DFT results

[revTPSS] IrSb₃ (space group #204), -2.4% [111] uniaxial strain: mean atomic volume = 24.7 Å3/atom [experiment: unstrained IrSb3 (Im-3): volume = 24.76 Å³/atom (diffraction)]
[PBE] HfZr2N3 (space group I4/mmm): mean atomic volume = 12.0 Å3/atom
[RPBE] SrZrPt₂Bi₂ (space group #160), +2.25% equibiaxial strain in (0001) (remark: doubtful): density of electronic states g(E) within roughly 0.2 eV on either side of the Fermi level = 0.084 states/eV per atom
[LDA] La₂AlRuSe₆ (space group #123): density of electronic states g(E) within roughly 0.2 eV on either side of the Fermi level = 0.619 states/eV per atom, spin polarization near the Fermi level = -35.45 %
[PBEsol] BaMnSb2 (space group I4/mmm), at 2 GPa: largest local magnetic moment (spin contribution) = 3.543 μ_B [experiment: BaMnSb2 (I4/mmm): ordered moment = 3.95 μB (for Mn, at 4 K, by neutron diffraction, on a single crystal)]
[rev-vdW-DF2] tetragonal CrB: density of electronic states g(E) within roughly 0.2 eV on either side of the Fermi level = 0.522 states/eV per atom
[r2SCAN] Ti₂SiO₆ (space group #5), -3% [001] uniaxial strain: harmonic mean of the directional hole effective masses = 2.071 m_e
[PBEsol] Cs2Ag2TiTe4 (space group P42/mcm): calculated E_g (direct) = 1.156 eV
[PBE+D3(BJ)] Al2Se3 (space group P-3m1), +1.6% uniaxial strain along [1-100] (remark: doubtful: the gap is so narrow that the bands may be inverted): conduction-band effective mass = 0.26 m_e
[PBE] LaSnRuTiO₆ (space group #216): density of electronic states g(E) within roughly 0.2 eV on either side of the Fermi level = 0.322 states/eV per atom, spin polarization near the Fermi level = -73.49 %, largest local magnetic moment (spin contribution) = 0.760 μ_B
[r2SCAN] LaRu₃Pb₂ (space group #191) (remark: doubtful: it includes the strain energy of another functional's geometry): formation energy per atom = 0.13 eV atom⁻¹
[r2SCAN] Mn₃PtCo₂Sb₃ (space group #156) (remark: doubtful: it includes the strain energy of another functional's geometry): formation energy per atom = -0.29 eV atom⁻¹
[MACE-MPA-0 (machine-learned potential)] MoCoNi (space group #107): G_VRH = 68.18 GPa, polycrystalline Young's modulus (Hill) = 182.1 GPa, stiffness matrix element C11 = 314.4 GPa, stiffness matrix element C12 = 101.2 GPa, stiffness matrix element C13 = 153.9 GPa, stiffness matrix element C33 = 218.3 GPa
[PBE] open-framework Si (Si24): G_VRH = 47.63 GPa, polycrystalline Young's modulus (Hill) = 118.6 GPa, ν_H = 0.245, Vickers hardness H_V from an empirical formula = 7.192 GPa, polycrystalline longitudinal sound velocity = 8.154 km/s [experiment: Si (Fd-3m): Young's modulus = 163 GPa, Poisson's ratio = 0.28 (298 K), Vickers hardness = 12 GPa; Si (diamond structure, Fd-3m): longitudinal speed of sound = 8433 m/s; Si (phase not stated): shear modulus = 66.5 GPa (isotropic average)]
[Stillinger-Weber (force field)] ordered CdSe₀.₅S₀.₅ (space group #115), -1% [100] uniaxial strain: strain energy per atom = 0.764 meV per atom, uniaxial stress (+ tensile, − compressive) = -0.928 GPa
[LDA] GeSi5N8 (space group I-4), +0.75% uniaxial strain along [110] (remark: doubtful): conduction-band effective mass = 0.60 m_e
[MACE-MPA-0 (machine-learned potential)] Sr2TiNbO6 (space group I4/m), +1.5% biaxial strain in the (001) plane: mean atomic volume = 13.2 Å3/atom
[PET-OMAD-S (machine-learned potential)] GeSi3O8 (space group P3), -1% biaxial strain in the (0001) plane: mean atomic volume = 16.0 Å3/atom
[PBEsol] pyrochlore Lu2Zr2O7 (space group Fd-3m): mean atomic volume = 12.6 Å3/atom
[MACE-MPA-0 (machine-learned potential)] BaB₆ (space group #221): bulk modulus = 167 GPa
[PBE] Mn₆IrPd (space group #187): formation energy per atom = -0.07 eV atom⁻¹
[PBE+D3(BJ)] AlB7P8 (space group P-6m2): ρ_calc = 2.254 g/cm^3, mean nearest-neighbour distance = 1.882 angstrom, a = 6.590 angstrom, length of lattice vector c = 6.863 angstrom, average P-site bond length (first coordination sphere) = 1.876 angstrom
[PBE] Mo₂F₅ (space group #15) (remark: not the ground state; doubtful: the run may have ended in a false, metastable or unconverged electronic or spin state): magnetization M = 0.14 μ_B/atom
[LDA] BiTeI, 2D sheet, in-plane ε_xx = ε_yy = -0.75% (remark: doubtful): E_vac − E_VBM = 5.66 eV
[SevenNet-0 (machine-learned potential)] LuScSi₂O₇ (space group #15), C2-ordered, unlike-pair fraction 33% (remark: doubtful: a label or description may not fit the structure that was computed): E − E(C2 order, 100% unlike pairs) = 5.366 meV per atom
[PET-MAD-S 1.6 (machine-learned potential)] La₂BiSb₃ (space group #39): wavenumber of the lowest-lying optical phonon at the Brillouin zone centre (negative if imaginary) = -31.38 cm⁻¹
[rigid-ion Morse (force field)] MgZn3O4 (space group Amm2), +0.75% uniaxial strain along [001]: mean atomic volume = 12.3 Å3/atom
[LDA] AlGaN2 (space group P3m1), -0.5% uniaxial strain along [1-100]: harmonic mean of the directional hole effective masses = 0.638 m_e, strain energy per atom = 0.264 meV per atom, uniaxial stress (+ tensile, − compressive) = -1.581 GPa
[r²SCAN+D3(BJ)] CuAlTe₂ (space group #156): mean atomic volume = 27.1 Å3/atom
[PBEsol] K2HfF6 (space group C2/c), -1% biaxial strain in the (001) plane: calculated E_g (direct) = 6.681 eV
[CHGNet 0.3.0 (machine-learned potential)] Hf (space group P6/mmm): wavenumber of the lowest-lying optical phonon at the Brillouin zone centre (negative if imaginary) = -44.24 cm⁻¹
[r2SCAN] Cd4STe2Se (space group Pmm2): mean atomic volume = 31.0 Å3/atom